compound & space group & theory & remark & computed band gap [eV] & observed \\
\hline
monoclinic Nb$_{4}$Ti$_{3}$Sr$_{2}$O$_{18}$ & P2$_{1}$/c, #14 & DFT-HSE06 & - & 4.42 & - \\
monoclinic GaBiS$_{3}$ & P2$_{1}$/c, #14 & r2SCAN+rVV10 & - & 1.86 & - \\
trigonal InSc$_{17}$Cu$_{18}$O$_{36}$ & P$\bar{3}$m1, #164 & r2SCANh & - & 3.38 & - \\
cubic SnZrSrBaO$_{6}$ & F$\bar{4}$3m, #216 & PBE0 & - & 6.84 & - \\
tetragonal HgMg$_{2}$Se$_{3}$ & P$\bar{4}$m2, #115 & DFT-HSE06 & - & 1.53 & - \\
orthorhombic GaLa$_{3}$Se$_{6}$ & Cmc2$_{1}$, #36 & DFT-HSE06 & - & 2.53 & - \\
berlinite-type gallium(III) phosphate & - & DFT-HSE06 & - & 6.69 & band gap = 7.1 eV \\
NaErS2 & I41/amd & DFT-HSE06 & 4f levels left out & 3.00 & - \\